Computed values

compound & symmetry & observed & method & remark & result \\
\hline
rhombohedral TlRuF$_{6}$ & R$\bar{3}$m & - & DFT-r2SCAN & - & largest atomic magnetic moment 1.62 Bohr magnetons; μ_0M_s 0.00 T; magnetic energy difference ΔE = E$_{other}$ − E$_{FM}$ (lowest-energy other order) -4 meV per magnetic atom \\
FeCrF6 & R-3 & - & DFT-PBE & - & largest atomic magnetic moment 3.83 Bohr magnetons; μ_0M_s 0.22 T; magnetic energy difference ΔE = E$_{other}$ − E$_{FM}$ (lowest-energy other order) -128 meV per magnetic atom \\
rhombohedral Mn$_{5}$O$_{8}$ & R$\bar{3}$m & Mn5O8 (C2/m): ordered moment 2.4 μB (for Mn, 9 K, neutron powder diffraction) & DFT-r2SCAN & the magnetic order is undecided & largest atomic magnetic moment 4.01 Bohr magnetons; μ_0M_s 0.56 T; spin polarization ratio at the Fermi energy (absolute value) 100 %; magnetic energy difference ΔE = E$_{other}$ − E$_{FM}$ (lowest-energy other order) -70.3 meV per magnetic atom \\
triclinic Bi$_{2}$MnCrO$_{6}$ & P1 & - & r²SCAN+U & - & largest atomic magnetic moment 3.36 Bohr magnetons; μ_0M_s 0.66 T; magnetic energy difference ΔE = E$_{other}$ − E$_{FM}$ (lowest-energy other order) 1 meV per magnetic atom \\
trigonal LiCrVTe$_{3}$ & P$\bar{3}$1m & - & r²SCAN+rVV10 & - & largest atomic magnetic moment 3.24 Bohr magnetons; μ_0M_s 0.26 T; spin polarization ratio at the Fermi energy (absolute value) 82 %; magnetic energy difference ΔE = E$_{other}$ − E$_{FM}$ (lowest-energy other order) -24 meV per magnetic atom \\
orthorhombic MgFe$_{2}$CrO$_{6}$ & Pna2$_{1}$ & - & DFT-r2SCAN & - & largest atomic magnetic moment 3.68 Bohr magnetons; μ_0M_s 0.00 T; magnetic energy difference ΔE = E$_{other}$ − E$_{FM}$ (lowest-energy other order) -140 meV per magnetic atom \\
tetragonal RbFe$_{2}$Br$_{2}$F$_{5}$ & I4/mmm & - & r²SCAN+rVV10 & - & largest atomic magnetic moment 3.83 Bohr magnetons; μ_0M_s 0.00 T; magnetic energy difference ΔE = E$_{other}$ − E$_{FM}$ (lowest-energy other order) -120.8 meV per magnetic atom \\
half-Heusler TiRhSn & - & - & DFT-r2SCAN & - & largest atomic magnetic moment 0.65 Bohr magnetons; μ_0M_s 0.20 T; spin polarization ratio at the Fermi energy (absolute value) 83 %; magnetic energy difference ΔE = E$_{other}$ − E$_{FM}$ (lowest-energy other order) 32 meV per magnetic atom \\
tetragonal KMnS$_{2}$ & I$\bar{4}$2d & - & DFT-PBE & - & largest atomic magnetic moment 2.93 Bohr magnetons; μ_0M_s 0.00 T; spin polarization ratio at the Fermi energy (absolute value) 0.0 %; magnetic energy difference ΔE = E$_{other}$ − E$_{FM}$ (lowest-energy other order) -120 meV per magnetic atom \\
monoclinic BaFe$_{2}$O$_{4}$ & C2 & BaFe2O4 (gamma, stuffed tridymite, orthorhombic Cmc2_1, Cmc21): ordered moment 3.74 μB (for Fe, 300 K, neutron powder diffraction) & r²SCAN+U & - & largest atomic magnetic moment 3.66 Bohr magnetons; μ_0M_s 0.00 T; magnetic energy difference ΔE = E$_{other}$ − E$_{FM}$ (lowest-energy other order) -319 meV per magnetic atom \\
hexagonal K$_{6}$VAsTe$_{3}$ & P6$_{3}$mc & - & r²SCANh & - & largest atomic magnetic moment 1.93 Bohr magnetons; μ_0M_s 0.06 T \\
monoclinic LiMnFeO$_{3}$ & Cc & - & r²SCAN+U & - & largest atomic magnetic moment 3.89 Bohr magnetons; μ_0M_s 0.00 T; magnetic energy difference ΔE = E$_{other}$ − E$_{FM}$ (lowest-energy other order) -218.3 meV per magnetic atom \\